Computed values

| Crystal | Symmetry | Case | Functional | Remark | Result | observed |
|---|---|---|---|---|---|---|
| CsRb2Ag3As2 | R-3m | - | DFT-PBEsol | - | computed smallest direct gap 1.180 eV | - |
| trigonal In5AlN3As3 | P3m1 | - | r²SCAN+D3(BJ) | - | density of states within about 0.4 eV of the Fermi level 0.145 states/eV per atom | - |
| monoclinic Mo2WMn6Si3 | C2/m | - | rMS-RPBEl | - | density of states within about 0.4 eV of the Fermi level 0.512 states/eV per atom | - |
| orthorhombic MgTiAg4 | Cmmm | +1.5% uniaxial deformation along [100] | DFT (LDA) | - | density of states within about 0.2 eV of the Fermi level 0.513 states/eV per atom | - |
| tetragonal Sr2Ti2Sb2OF2 | I4/mmm | - | DFT-r2SCAN | - | lattice constant a 4.105 Å; lattice constant c 21.08 Å; density 5.315 g/cm³; mean distance to the nearest neighbour 2.428 Å | a = 4.109 Å |
| monoclinic In3GaTa4O16 | C2 | lattice parameters set to In3GaV4O16 values | MS2 | doubtful | mean electron effective mass 1.08 electron masses | - |
| tetragonal Mg2TiNbIr2Zn2 | P-4m2 | - | DFT-PBEsol | without LO-TO splitting | highest zone-center phonon frequency 325 cm⁻¹ | - |
| tetragonal Ti2FeIr2CuGa2 | P-4m2 | under biaxial strain of -1.5% in the (001) plane | DFT-r2SCAN | - | density of states within about 0.2 eV of the Fermi level 0.375 states/eV per atom; spin polarisation near the Fermi level 13.37 %; largest spin moment on one atom 1.943 μB | - |
| orthorhombic Ag2UO4 | Cmmm | - | r²SCAN+D3(BJ) | - | computed smallest direct gap 0.926 eV | - |
| L10 CoPt | P4/mmm | under biaxial strain of -1.5% in the (001) plane | HSE03 | doubtful: the run may have ended in a false, metastable or unconverged electronic or spin state | density of states within about 0.2 eV of the Fermi level 0.433 states/eV per atom; spin polarisation near the Fermi level -43.89 %; largest spin moment on one atom 2.444 μB | CoPt (P4/mmm): ordered moment = 1.7 μB (for Co, on a powder) |
| UCo5Si3 | P4/mmm | +1.5% biaxial strain in the (001) plane | PBEsol+SOC | - | net magnetic moment 0.58 μB per atom | - |
| hexagonal LiAgGe2 | P-6m2 | - | MACE-MPA-0 (machine-learned potential) | - | formation energy 0.46 eV per atom | - |
| triclinic C4H12P10S8 | P-1 | at 1 GPa | r²SCAN+D3(BJ) | - | lowest optical phonon at the zone centre (negative if imaginary) 54.42 cm⁻¹ | - |
| monoclinic NbOBrI2 | C2/m | at 1 GPa | HSE06+D3 | - | longest distance from Nb to its first shell of neighbours 1.914 Å; change in volume -7.158 % | - |
| trigonal Ba3As2S8 | P-3m1 | under biaxial strain of +0.75% in the (0001) plane | DFT-PBEsol | - | mean electron effective mass 0.36 electron masses | - |
| trigonal In4GaYN6 | P3 | - | SevenNet-l3i5+D3(BJ) (machine-learned potential) | - | lowest optical phonon at the zone centre (negative if imaginary) 91.93 cm⁻¹ | - |
| FeCo2Pt3 | Cm | - | MACE-MPA-0 (machine-learned potential) | doubtful | shear modulus (Hill average) 77.16 GPa; Young's modulus (Hill average) 206.4 GPa; elastic constant C11 357.4 GPa; elastic constant C12 166.4 GPa; elastic constant C13 136.9 GPa; elastic constant C33 317.5 GPa | - |
| LuScC3N6 | Cm | - | TASK | - | median energy of the optical transitions 7.777 eV | - |
| orthorhombic C4H4I2ZnN2 | Imma | at 6 GPa | TASK | - | mean electron effective mass 1.05 electron masses | - |
| L12 AlCo3 | - | parallel spin configuration | r²SCAN+SOC | - | net magnetic moment 1.07 μB per atom | - |
| tetragonal Ba4Rh2AgAuN2 | P4/mmm | P4/mmm site ordering, fraction of unlike pairs = 100% | DFT-HSE06 | - | density of states within about 0.4 eV of the Fermi level 0.341 states/eV per atom | - |
| VSnS3Se | P3m1 | - | r²SCAN+D3(BJ) | - | formation energy -0.52 eV per atom | - |
| tetragonal Pt4NiCu3 | P4/mmm | -1.5% uniaxial deformation along [100] | DFT-PBEsol | - | density of states within about 0.2 eV of the Fermi level 0.963 states/eV per atom; spin polarisation near the Fermi level -24.63 %; largest spin moment on one atom 0.762 μB; energy relative to the unstrained cell 1.466 meV/atom; uniaxial stress, positive in tension -2.200 GPa | - |
| orthorhombic ordered Sn0.375Si0.625 | Pmm2 | lattice parameters set to Ge3Si5 values | DFT-PBEsol | - | density of states within about 0.2 eV of the Fermi level 0.101 states/eV per atom | - |
| triclinic NaAgTa2N4 | P1 | - | DFT-HSE06 | - | energy relative to the I-4 order 1.037 meV/atom | - |
| tetragonal Sc3Ni2Ag | P4/mmm | under biaxial strain of +2.4% in the (100) plane | OFR2 | - | density of states within about 0.2 eV of the Fermi level 0.743 states/eV per atom | - |
| tetragonal CTe2 | P42/mnm | - | HSE06+D3 | - | volume 40.3 Å³ per atom | - |
| rhombohedral Cd2Zn5Te7 | R3m | - | bond-order (force field) | - | lowest optical phonon at the zone centre (negative if imaginary) 23.59 cm⁻¹ | - |
| orthorhombic BaNi2Ga5 | Immm | - | SevenNet-l3i5 (machine-learned potential) | - | shear modulus (Hill average) 17.88 GPa; Young's modulus (Hill average) 47.69 GPa; Poisson's ratio (Hill average) 0.334; longitudinal speed of sound in a polycrystal 3.271 km/s; transverse speed of sound in a polycrystal 1.633 km/s; elastic Debye temperature 205.6 K | - |
| tetragonal Au7Pt | I4/mmm | - | PET-OMat-S (machine-learned potential) | - | elastic constant C44 27.58 GPa; Poisson's ratio (Hill average) 0.461; longitudinal speed of sound in a polycrystal 2.978 km/s; transverse speed of sound in a polycrystal 0.804 km/s; elastic Debye temperature 105.0 K | - |
| orthorhombic Co5Pd2 | Immm | FM ordering | DFT (LDA) | - | density of states within about 0.4 eV of the Fermi level 1.141 states/eV per atom; spin polarisation near the Fermi level -52.90 %; largest spin moment on one atom 1.712 μB | - |
| orthorhombic Co2Rh2NiAg | Amm2 | - | BEEF-vdW | doubtful: it includes the strain energy of another functional's geometry | formation energy 0.24 eV per atom | - |